crystal; space group; system; method; remark; result; experiment
ordered Mo0.75W0.25GeSi; I4mm; -; PET-OMat-S (machine-learned potential); -; "shear modulus (Hill average) 139.1 GPa; Young's modulus (Hill average) 330.9 GPa; elastic constant C11 390.5 GPa; elastic constant C12 51.34 GPa; elastic constant C13 83.98 GPa; elastic constant C33 377.4 GPa"; -
2H-SiC; P63mc; Bi substituting for Si, 1 in 18; r²SCAN+D3(BJ); -; largest spin moment on one atom 0.082 μB; -
Ga6Se3Te2S; -; neutral antisite Te on the Se sublattice (TeSe) (site 1 of 2) in a sheet, 36-atom cell, μ_i = μ_i(pure element); SCAN; doubtful: it includes the strain energy of another functional's geometry; formation energy 0.54 eV; -
wurtzite InSb(10-10) surface; P63mc; thickness t = 15.9 Å; PET-MAD-S 1.6 (machine-learned potential); -; surface energy 0.40 J/m²; -
In2GaSb2As(0 1 0) surface; Cm; thickness t = 4.5 Å; PBE; -; electron affinity 3.76 eV; -
KO3Cl(1 0 0) surface; Pnma; thickness t = 13.8 Å; HSE06@PBE; -; ionization potential 7.63 eV; -
ordered Mg0.5Zn0.5Se(11-20) surface; P3m1; thickness t = 6.1 Å; PBE0@PBE; -; electron affinity 2.82 eV; -
ZnPS3; C2/m; sheet, 3 layers; HSE06@PBE; -; ionization potential 6.70 eV; -
MgCdZn2Se3S; Cm; -; PBE0; doubtful: it includes the strain energy of another functional's geometry; energy of mixing from MgCdZn2Se4 and MgCdZn2S4 in the Cm structure -5.255 meV/atom; -
MgIr2Si; Fm-3m; -; r2SCAN; -; "density of states within about 0.2 eV of the Fermi level 0.319 states/eV per atom; mean Fermi velocity 3.593 10⁵ m/s"; -
Cd2SSe; R3m; -; HSE06@PBE; -; calculated smallest direct gap 1.521 eV; -
α-AgGaO2; -; -; PBEsol; -; "lattice constant a 2.987 Å; lattice constant c 18.55 Å"; a = 2.991, c = 18.555 Å (3-layer polytype, powder XRD)
SiGe4C; Cm; -; PET-OMat-S (machine-learned potential); -; elastic Debye temperature 331.5 K; -
NiAl; -; (110) slab, ≈12 Å thick, Al → Si substitution at the outermost Al sites; PBE; -; calculated band gap 0.00 eV; -
zinc-blende ZnS; F-43m; (110) surface, 3.8 Å film; LDA; -; calculated band gap 2.86 eV; bulk ZnS (sphalerite, F-43m): band gap 3.6 eV (at Γ)
SnPtS2Se2; Pm; nanosheet, 2-layer slab; PBE+D3(BJ); -; cleavage energy 0.49 J/m²; -